{"compound": "InGa₃P₄", "space_group": "Amm2", "method": "SevenNet-0 (machine-learned potential)", "lowest optical phonon at the zone centre (negative if imaginary) [cm⁻¹]": 60.99}
{"compound": "cristobalite-like GeSe₂", "space_group": "I4̄2d", "method": "rVV10", "volume [Å³ per atom]": 28}
{"compound": "double perovskite Cs₂CuBiCl₆", "system": "4 GPa", "method": "HSE06", "computed band gap [eV]": 2.1}
{"compound": "Sr₂HfTiO₆", "space_group": "Amm2", "method": "r2SCAN", "mean electron effective mass [electron masses]": 1.93}
{"compound": "hexagonal BN", "measured": "BN (hexagonal (layered), P63/mmc): smallest direct gap 6.42 eV (film, 300 K, photocurrent excitation spectroscopy)", "method": "PBE0", "computed smallest direct gap [eV]": 5.574}
{"compound": "Ti₂CS₂", "space_group": "I4/mmm", "system": "+3.38% shear, axes [110] and [001]", "method": "rev-vdW-DF2", "density of states within about 0.2 eV of the Fermi level [states/eV per atom]": 0.318}
{"compound": "CsCl-type CoSi", "space_group": "Pm-3m", "method": "PBE", "volume [Å³ per atom]": 11}
{"compound": "HfFe₂", "space_group": "Fd3̄m", "method": "PW91", "density of states within about 0.2 eV of the Fermi level [states/eV per atom]": 0.817, "spin polarisation near the Fermi level [%]": -3.60, "largest spin moment on one atom [μB]": 1.739}
{"compound": "CdZn₃", "space_group": "Pmm2", "system": "ε_[010] = -1.6%, uniaxial", "method": "PBE", "density of states within about 0.2 eV of the Fermi level [states/eV per atom]": 0.269, "mean Fermi velocity [10⁵ m/s]": 10.94, "energy relative to the unstrained cell [meV/atom]": 1.144, "uniaxial stress, positive in tension [GPa]": -1.303}
{"compound": "HfZr", "space_group": "R-3m", "method": "SevenNet-l3i5 (machine-learned potential)", "elastic constant C44 [GPa]": 23.10, "Poisson's ratio (Hill average)": 0.394, "longitudinal speed of sound in a polycrystal [km/s]": 3.692, "transverse speed of sound in a polycrystal [km/s]": 1.546, "elastic Debye temperature [K]": 183.1}
{"compound": "Sc₂O₃", "space_group": "C2/m", "system": "ε_[001] = -3.6%, uniaxial", "method": "PBEsol", "energy relative to the unstrained cell [meV/atom]": 9.820, "uniaxial stress, positive in tension [GPa]": -6.446}
{"compound": "MgHfTa₂O₈", "space_group": "P2", "method": "MACE-MPA-0 (machine-learned potential)", "volume [Å³ per atom]": 12}
{"compound": "high quartz (SiO₂)", "method": "LDA", "energy relative to the C2221 structure [meV/atom]": 0.97}
{"compound": "L12 NbRu₃", "space_group": "Pm3̄m", "measured": "NbRu3 (phase not stated): band gap 0 eV (a metal, no gap)", "method": "optB88-vdW", "computed band gap [eV]": 0.0}
{"compound": "rock-salt PbSe", "space_group": "Fm-3m", "measured": "smallest direct gap 0.29 eV (rocksalt, 300 K, direct)", "method": "GW (G₀W₀@LDA)", "computed smallest direct gap [eV]": 0.522}
{"compound": "Zn3PSb", "space_group": "Pmm2", "method": "PBE+D3", "remark": "doubtful: it includes the strain energy of another functional's geometry", "formation energy [eV per atom]": 0.0}
{"compound": "In6As2PSb3", "space_group": "P31m", "method": "PBE", "density [g/cm³]": 5.272, "mean distance to the nearest neighbour [Å]": 2.693, "lattice constant a [Å]": 7.787, "lattice constant c [Å]": 7.407, "mean distance from the In site to its 4 nearest neighbours [Å]": 2.764}
{"compound": "6H-ZnS", "space_group": "P63mc", "system": "started as P63mc (form 2)", "measured": "ZnS (cubic, F-43m): shear modulus 31.5 GPa; ZnS (phase not stated): Young's modulus 74.5 GPa (FLIR grade)", "method": "PBEsol", "shear modulus (Hill average) [GPa]": 33.94, "Young's modulus (Hill average) [GPa]": 91.45, "elastic constant C11 [GPa]": 144.0, "elastic constant C12 [GPa]": 83.40, "elastic constant C13 [GPa]": 68.36}
{"compound": "K₂Sn₂O₃", "space_group": "I2₁3", "system": "+1.6% biaxial strain parallel to (111), zero out-of-plane strain", "method": "PBEsol", "computed band gap [eV]": 1.2}
{"compound": "TaSiC₂", "space_group": "P6₃mc", "method": "PBEsol", "density of states within about 0.2 eV of the Fermi level [states/eV per atom]": 0.341}
{"compound": "Nb₂W₃", "space_group": "Fmmm", "system": "+1.5% equibiaxial strain in (001)", "method": "PBEsol", "lattice constant a [Å]": 3.238, "lattice constant b [Å]": 4.570, "lattice constant c [Å]": 22.34, "density [g/cm³]": 14.81, "mean distance to the nearest neighbour [Å]": 2.741, "shortest distance from W to its first shell of neighbours [Å]": 2.694}
{"compound": "layered hexagonal AlN", "system": "-1.5% equibiaxial strain in (101̄0)", "measured": "unstrained AlN (wurtzite, P63mc): band gap 6.2 eV (300 K, direct)", "method": "GW (G₀W₀@PBE)", "computed band gap [eV]": 4.9}
{"compound": "CdZn₇O₈", "space_group": "Amm2", "method": "PBEsol", "hole mass (harmonic mean over directions) [m_e]": 0.266}
{"compound": "LiH", "space_group": "Fm3̄m", "measured": "formation enthalpy -0.468 eV/atom (rock-salt)", "method": "PBE", "formation energy [eV per atom]": -0.4}
{"compound": "LiPbAs", "space_group": "P4₂/mmc", "method": "r2SCAN", "lowest optical phonon at the zone centre (negative if imaginary) [cm⁻¹]": -128.1}
{"compound": "AuCu3-type ScGa₃", "measured": "volume 17.17 Å³/atom (diffraction)", "method": "PBE", "volume [Å³ per atom]": 18}
{"compound": "CsKClI", "space_group": "R3m", "method": "PET-MAD-S 1.6 (machine-learned potential)", "formation energy [eV per atom]": -2.0}
{"compound": "Sc₄Y₃N₇", "space_group": "C2/m", "method": "HSE06", "computed band gap [eV]": 1.0}
{"compound": "CuO", "space_group": "P42/mmc", "system": "on the lattice of AgO", "method": "RPBE", "elastic constant C44 [GPa]": -42.46}
{"compound": "NaLiCl₂", "space_group": "P4/mmm", "method": "PET-OMat-S (machine-learned potential)", "formation energy [eV per atom]": -1.9}
{"compound": "Hf₄S₇Se", "space_group": "P3m1", "method": "GW (G₀W₀@PBE)", "computed band gap [eV]": 1.5}
{"compound": "AlBC", "space_group": "P6̄m2", "method": "r2SCAN", "volume [Å³ per atom]": 10}